Simulation summary

TiSn2S4Se2 (#164); PET-MAD-S 1.6+D3(BJ) (machine-learned potential) (remark: without LO-TO splitting); highest phonon wavenumber at q = 0 (without LO–TO splitting): 352 cm⁻¹
B3 aluminum phosphide; PET-OMat-S (machine-learned potential) (remark: without LO-TO splitting); highest phonon wavenumber at q = 0 (without LO–TO splitting): 427 cm⁻¹; vs lab value: zone-centre TO phonon 54.5 meV (zincblende)
LaPrCF (R3m); SevenNet-l3i5 (machine-learned potential) (remark: without LO-TO splitting); highest phonon wavenumber at q = 0 (without LO–TO splitting): 372 cm⁻¹
barium hydride (BaH2) (#225); GGA-PBEsol (remark: without LO-TO splitting); highest phonon wavenumber at q = 0 (without LO–TO splitting): 766 cm⁻¹
intermetallic Mo5Ni (#187); PET-OMat-S (machine-learned potential) (remark: without LO-TO splitting); highest phonon wavenumber at q = 0 (without LO–TO splitting): 242 cm⁻¹
ordered ZnS0.8Te0.2 (#166); PET-MAD-S 1.6 (machine-learned potential) (remark: without LO-TO splitting); highest phonon wavenumber at q = 0 (without LO–TO splitting): 295 cm⁻¹
PbCaHf2O6 (P4/mmm); MACE-MPA-0 (machine-learned potential) (remark: without LO-TO splitting); highest phonon wavenumber at q = 0 (without LO–TO splitting): 803 cm⁻¹
nickel monosilicide (NiSi) (#59), +3.6% biaxial strain in (010), no Poisson relaxation; GGA-PBEsol (remark: without LO-TO splitting); highest phonon wavenumber at q = 0 (without LO–TO splitting): 353 cm⁻¹; vs lab value: NiSi (Pnma): highest zone-centre phonon 398 cm⁻¹ (film, Raman scattering at room temperature)
Cu3Au-type TiPt3, (001) biaxial strain, ε = -2.4%; AM05 (remark: doubtful: the differences between the cells may be largely numerical noise or rounding; without LO-TO splitting); highest phonon wavenumber at q = 0 (without LO–TO splitting): 214 cm⁻¹
Ga7BP8 (#6), at the lattice parameters of Ga7BAs8; PET-OMAD-S (machine-learned potential) (remark: without LO-TO splitting); highest phonon wavenumber at q = 0 (without LO–TO splitting): 516 cm⁻¹
HfSSe (#11), [001] axis strained uniaxially by -0.8%; PBE+D3(BJ) (remark: without LO-TO splitting); highest phonon wavenumber at q = 0 (without LO–TO splitting): 313 cm⁻¹
cubic strontium fluoride (#225), (110) biaxial strain, ε = -1%; DFT-LDA (remark: without LO-TO splitting); highest phonon wavenumber at q = 0 (without LO–TO splitting): 312 cm⁻¹; vs lab value: unstrained SrF2 (fluorite, Fm-3m): highest zone-centre phonon 383 cm⁻¹ (300 K)
rock-salt lanthanum monoselenide (#225); GGA-PBEsol (remark: without LO-TO splitting); highest phonon wavenumber at q = 0 (without LO–TO splitting): 188 cm⁻¹
ordered HgSe0.5Te0.5 (#115), strained +5.4% in shear between [110] and [001]; Stillinger-Weber (force field) (remark: without LO-TO splitting); highest phonon wavenumber at q = 0 (without LO–TO splitting): 205 cm⁻¹
β-strontium cyanamide; r2SCAN meta-GGA (remark: without LO-TO splitting); highest phonon wavenumber at q = 0 (without LO–TO splitting): 2071 cm⁻¹
Cd2STe (P3m1), +1% biaxial strain in the (0001) plane; GGA-PBEsol (remark: without LO-TO splitting); highest phonon wavenumber at q = 0 (without LO–TO splitting): 255 cm⁻¹
hexagonal WSi2 (P6222); revPBE (remark: without LO-TO splitting); highest phonon wavenumber at q = 0 (without LO–TO splitting): 409 cm⁻¹; vs lab value: WSi2 (I4/mmm): highest zone-centre phonon 450 cm⁻¹ (film, Raman scattering)
K2PdC2 (potassium palladium carbide) (#164), [0001] axis strained uniaxially by +1.2%; vdW-DF-cx (remark: without LO-TO splitting); highest phonon wavenumber at q = 0 (without LO–TO splitting): 1784 cm⁻¹; vs lab value: unstrained K2PdC2 (P-3m1): highest zone-centre phonon 1850 cm⁻¹ (powder, Raman)
Al4Te2SeS (P3m1), at 2 GPa; PBE+D3(BJ) (remark: without LO-TO splitting); highest phonon wavenumber at q = 0 (without LO–TO splitting): 470 cm⁻¹
indium antimonide (InSb) (#205); revPBE (remark: without LO-TO splitting); highest phonon wavenumber at q = 0 (without LO–TO splitting): 155 cm⁻¹; vs lab value: InSb (zincblende, F-43m): highest zone-centre phonon 179.6 cm⁻¹ (300 K, polarized micro-Raman)
PbSi7C5Ge3 (#6); PET-OMat-S (machine-learned potential) (remark: doubtful: the cell isn't fully relaxed; without LO-TO splitting); highest phonon wavenumber at q = 0 (without LO–TO splitting): 818 cm⁻¹
Li2AuSn (F-43m), at 5 GPa; PET-OMAD-S (machine-learned potential) (remark: without LO-TO splitting); highest phonon wavenumber at q = 0 (without LO–TO splitting): 378 cm⁻¹
intermetallic CrFe4 (#12); MACE-MPA-0 (machine-learned potential) (remark: without LO-TO splitting); highest phonon wavenumber at q = 0 (without LO–TO splitting): 262 cm⁻¹
ordered ZrS1.5Se0.5 (#156); SevenNet-l3i5+D3(BJ) (machine-learned potential) (remark: without LO-TO splitting); highest phonon wavenumber at q = 0 (without LO–TO splitting): 363 cm⁻¹